Au3Cu2 (space group Immm); PBEsol; formation energy -0.04 eV atom⁻¹
delta′-dititanium nitride (space group I4_1/amd); LDA; cell volume per atom 12.0 A^3/atom [measured: volume = 12.58 Å³/atom (diffraction)]
CsSnF2Br (space group Cm); PBEsol; formation energy -2.10 eV atom⁻¹
ordered Rb2S0.5Se0.5 (space group P4/mmm), (001)-plane biaxial strain: +1%, cell clamped out of plane; WC; lowest ω_opt(Γ) (< 0 if imaginary) 45.08 1/cm
RuPdZnGa (space group F-43m); PBEsol; bulk modulus B_0 198 GPa
Pt4Rh6LiAu (space group I4/mmm); PBEsol; c33 313.1 GPa; c44 138.4 GPa; Poisson's ratio (Hill) 0.300; longitudinal sound velocity v_l (polycrystalline) 4.939 km/s; S-wave velocity of the polycrystalline material 2.640 km/s; Debye temperature Θ_D from the average sound velocity 362.8 K
Ba2N2Br (space group C2/c); r2SCAN; shortest Br–neighbor distance in the first coordination shell 3.411 Å; longest Br bond length in the first coordination shell 3.455 Å
Pt4AgTiCu4 (space group Pmmm); PBEsol; lowest ω_opt(Γ) (< 0 if imaginary) 44.78 1/cm
cesium niobate (space group P4mm); MACE-MPA-0 (machine-learned potential); bulk modulus B_0 57 GPa
GaAl4P4N (space group P1); r2SCAN (remark: doubtful); electron effective mass 0.32 m0
Ga4In2N2Sb3As (space group P1); PET-OMAD-S (machine-learned potential); shear modulus (VRH average) 33.88 GPa; polycrystalline Young's modulus (Hill) 87.28 GPa; highest Γ-point phonon frequency of the simulation cell 586.8 1/cm; energy of mixing ΔE_mix (reference states: Ga2InNSb2 and Ga2InNAs2, both in space group Imm2) 9.355 meV atom⁻¹; Poisson's ratio (Hill) 0.288; longitudinal sound velocity v_l (polycrystalline) 4.330 km/s
AgGa2SbTe2 (space group I-4m2); rMGGAC; reciprocal of the direction-averaged inverse hole effective mass 0.206 m0
ZnCd4S2Se3 (space group R3m), -2% biaxial strain in the (0001) plane; DD-r2SCANH; theoretical smallest valence-to-conduction band gap at the same k-point 1.912 eV
Fr2AsOCl3F2 (space group Cm); HSE06; theoretical electronic band gap 3.68 eV
Zr2CuGe (space group P4/mmm), constrained to the Ti2CuGe lattice; N12 (remark: without LO-TO splitting); highest optical phonon frequency at Γ 325 1/cm
B3NP2 (space group Imm2); PBEsol; longitudinal sound velocity v_l (polycrystalline) 12.09 km/s; S-wave velocity of the polycrystalline material 7.759 km/s; Debye temperature Θ_D from the average sound velocity 1197 K